BiSiBO5 [P31] was studied in r2SCAN, where its E_form equals -2.35 eV/atom.
Sr₂TiTaO₆ [Fm-3m] was studied in r2SCAN+rVV10, where its E_form equals -3.41 eV/atom.
Within r2SCAN, yttrium monocarbide (YC) [Cm] is found to have an E_form of -0.37 eV/atom.
Within r2SCAN+rVV10, NaCuAl2Te4 [Pmn21] is found to have a volume of 30.2 Å^3/atom.
Ge₂Br [P-3m1] was studied in rev-vdW-DF2, where its computed energy band gap equals 0.00 eV.
Sb₂TeSe₂ [R3m] was studied in r2SCAN+rVV10, where its volume equals 29.0 Å^3/atom. In the lab, it shows a volume of 28.79 Å³/atom (diffraction).
Nb2GaC MAX phase [P63/mmc] was studied in r2SCAN, where its theoretical density equals 7.69 g/cc, its energy relative to the most stable decomposition products equals -16 meV/atom, its atomization energy per atom equals 6.43 eV/atom and its total DOS at the Fermi energy equals 0.43 per eV per atom. In the lab, it shows a density of 7.73 g/cm³ (theoretical density from lattice parameters).
Cu₉Be₅AuSi₅S₂₀ [I-4] was studied in r2SCAN, where its G equals 45 GPa and its E equals 116 GPa.
Within r2SCAN, the (11-20) surface of MgSi₁₀C₁₀ [P3m1] is found to have an ionization energy of 5.12 eV.
Within DD-r2SCANH with spin-orbit coupling, LiInSeS [R3m] is found to have a computed energy band gap of 2.15 eV.
BeB₂Se₄ [I-4] was studied in DD-r2SCANH with spin-orbit coupling, where its DD-r2SCANH minimum direct gap minus fundamental gap equals 0.00 eV.
Within r2SCAN+U, Cu₃Ga₂AlO₆ [P6₃/mcm] is found to have an E_form of -1.86 eV/atom.
Within HSE06, SrSc₂Se₄ [P2/m] is found to have a computed energy band gap of 1.60 eV.
BaIr₄Ge₄ [I4/m] was studied in r2SCAN, where its theoretical density equals 11.55 g/cc, its energy relative to the most stable decomposition products equals 111 meV/atom, its atomization energy per atom equals 5.54 eV/atom and its total DOS at the Fermi energy equals 0.42 per eV per atom.
Within Boltzmann equation in r2SCAN, ZnBe3Te4 [P-43m] is found to have a relative coherence contribution to the lattice thermal conductivity at 300 K (BTE, r2SCAN) of 0.72 %, a κL,max/κL,min at 300 K (r2SCAN, BTE) of 1.00, a lowest directional κL at 300 K (r2SCAN, phonon BTE) of 24.18 W/mK, an average phonon broadening relative to mode frequency at 300 K from the BTE with the r2SCAN functional of 0.46 % and a mean phonon thermal conductivity at 300 K calculated with the r2SCAN functional of 24.2 W/mK.
The (410) surface of HfSF [P2₁3] was studied in r2SCAN, where its surface energy σ equals 0.11 J/m².